First-principles data

- Hf2N2O (Cmc21), same cell size and shape as Ti2N2O: DFT-PBEsol bulk modulus K 168 GPa
- tetragonal rutile tin dioxide, under biaxial strain of +1.5% in the (001) plane: PET-OMat-S (machine-learned potential) V/N 12.9 Å^3/atom [lab value: unstrained SnO2 (P42/mnm): volume 11.91 Å³/atom (diffraction)]
- ZrNb7 (P2/m), under biaxial strain of -1.5% in the (100) plane: DFT-PBEsol DOS near EF (about ±0.2 eV) 1.514 states/eV per atom, half-trace of the in-plane stress tensor (compression negative) -2.061 GPa
- La2ScAlO6 (I4/m), under biaxial strain of +0.5% in the (100) plane: DFT-PBE calculated Eg (direct) 3.400 eV
- 27R-silicon carbide: revPBE+D3(BJ) (remark: doubtful: it includes the strain energy of another functional's geometry) ΔEf -0.36 eV per atom [lab value: SiC (phase not stated): formation enthalpy -65.3 kJ/mol (298 K)]
- Cd2Zn2S3Se (P3m1), +0.5% biaxial strain in the (0001) plane: PBEsol+D3(BJ) calculated Eg (direct) 0.717 eV
- Sn2GeSiO8 (P2/m), +1.5% biaxial strain in the (001) plane: DFT-PBE V/N 10.8 Å^3/atom
- Ti2TaNbO8 (Pm): DFT-PBEsol (remark: doubtful) DOS near EF (about ±0.4 eV) 0.457 states/eV per atom
- Pt (Fm-3m): DFT-PBEsol DOS near EF (about ±0.2 eV) 1.800 states/eV per atom, mean Fermi velocity ⟨vF⟩ 4.329 10⁵ m/s, GH 65.43 GPa, VRH-averaged elastic modulus E 182.6 GPa, C11 356.8 GPa, C12 256.0 GPa [lab value: shear modulus 61 GPa (fcc), Young's modulus 170 GPa (fcc, 293 K), C11 348.7 GPa (single crystal, 300 K, inelastic X-ray scattering), C12 251 GPa (cubic, single crystal, 298 K)]
- nickel monosilicide (NiSi) (P63/mmc): DFT-PBEsol DOS near EF (about ±0.2 eV) 0.422 states/eV per atom, mean Fermi velocity ⟨vF⟩ 7.226 10⁵ m/s, GH 48.30 GPa, VRH-averaged elastic modulus E 133.1 GPa, E − E(Pmmn) 63.32 meV atom⁻¹, Poisson's ratio (Voigt–Reuss–Hill average) 0.378 [lab value: NiSi (Pnma): Young's modulus 132 GPa (average for polycrystalline thin film)]
- Fe3PtNi8 (Pmmm), -1.5% biaxial strain in the (001) plane: EAM (force field) total energy per atom referenced to zero strain 2.517 meV atom⁻¹, half-trace of the in-plane stress tensor (compression negative) -2.543 GPa
- Na6Sn2S7 (C2/c), under biaxial strain of -1.5% in the (100) plane: DFT-PBE V/N 25.5 Å^3/atom [lab value: unstrained Na6Sn2S7 (C2/c): volume 24.72 Å³/atom (diffraction)]
- FeNi2O4 (Fd-3m), under biaxial strain of +0.5% in the (001) plane: DFT-PBE (remark: doubtful) crystal density 5.909 g/cm^3, average nearest-neighbor distance 1.857 angstrom, shortest O nearest-neighbour distance 1.803 angstrom, longest O bond length in the first coordination shell 2.005 angstrom, strain perpendicular to the (001) plane -0.896 %
- LaPd2Ge2 (I4/mmm), under uniaxial strain of +3% in the [100] direction: DFT-r2SCAN c-axis lattice parameter 9.984 angstrom, crystal density 8.374 g/cm^3, average nearest-neighbor distance 2.675 angstrom, shortest La nearest-neighbour distance 3.295 angstrom, longest La bond length in the first coordination shell 3.388 angstrom, average transverse strain -0.848 % [lab value: unstrained LaPd2Ge2 (CeAl2Ga2 type, I4/mmm): a = 4.338, c = 10.063 Å]
- Ba2AlTaO6 (Fm-3m), started as Fm-3m: DFT (LDA) Poisson's ratio (Voigt–Reuss–Hill average) 0.254, longitudinal wave velocity of the polycrystalline aggregate 6.604 km s⁻¹, polycrystalline transverse sound velocity 3.794 km s⁻¹, elastic Debye temperature θD 543.9 K
- NbSTe (F-43m): DFT-PBE DOS near EF (about ±0.4 eV) 0.673 states/eV per atom
- ThCdSe3 (Cmcm): DFT-r2SCAN (remark: doubtful) hole effective mass (harmonic mean over directions) 0.337 m0
- La2ScTiO6 (Fm-3m): DFT-PBEsol V/N 12.5 Å^3/atom
- sodium manganese dioxide (NaMnO2) (P-1), -3.6% (001) biaxial strain, out-of-plane dimension fixed: DFT (LDA) largest local magnetic moment (spin contribution) 3.660 Bohr magnetons [lab value: unstrained NaMnO2 (P-1): ordered moment 2.92 μB (for Mn, neutron powder diffraction)]
- Fe3N4 (Fd-3m): DFT-PBE crystal density 5.913 g/cm^3, average nearest-neighbor distance 1.829 angstrom, lattice parameter along the a axis 7.949 angstrom, average nearest-neighbor distance at the 4-coordinate N site 1.911 angstrom
- L12-ordered NiPt3, under biaxial strain of -3.6% in the (110) plane: DFT-PBE crystal density 18.77 g/cm^3, average nearest-neighbor distance 2.641 angstrom, shortest Pt nearest-neighbour distance 2.641 angstrom, longest Pt bond length in the first coordination shell 2.888 angstrom
- MoRe3 (P-6m2): MACE-MPA-0 (machine-learned potential) E − E(Pmm2) -1.93 meV atom⁻¹
- hcp iridium (P63/mmc), pressure: 20 GPa: DFT (LDA) lowest Γ-point phonon frequency excluding acoustic modes (imaginary reported as negative) 140.4 cm-1
- Li4TeSeO8 (Amm2), -1.5% biaxial strain in the (001) plane: DFT-PBEsol longest Se bond length in the first coordination shell 1.681 angstrom, strain perpendicular to the (001) plane 1.468 %
- CsRbSnI6 (F-43m), +0.75% biaxial strain in the (111) plane: DFT-PBEsol V/N 42.7 Å^3/atom
- Tl3SbTe3 (R3m): B3PW91 calculated Eg (direct) 1.468 eV
- Ir2Ni2GeSi (P-6m2): DFT-PBEsol DOS near EF (about ±0.2 eV) 0.513 states/eV per atom
- HfMo2N3 (P63/mmc): SevenNet-l3i5 (machine-learned potential) V/N 11.0 Å^3/atom
- Al2NP (R3m): DFT-PBE lowest Γ-point phonon frequency excluding acoustic modes (imaginary reported as negative) 152.0 cm-1
- high quartz (silica), under biaxial strain of -1.2% in the (10-10) plane: DFT-r2SCAN total energy per atom referenced to zero strain 3.003 meV atom⁻¹, half-trace of the in-plane stress tensor (compression negative) -2.692 GPa
- Pt2TeSe3 (P2/m), under biaxial strain of +2% in the (001) plane: r2SCAN+D3(BJ) (remark: doubtful) DOS near EF (about ±0.4 eV) 0.248 states/eV per atom
- Ba3Zr2SnO9 (P-3m1): rigid-ion Morse (force field) bulk modulus K 170 GPa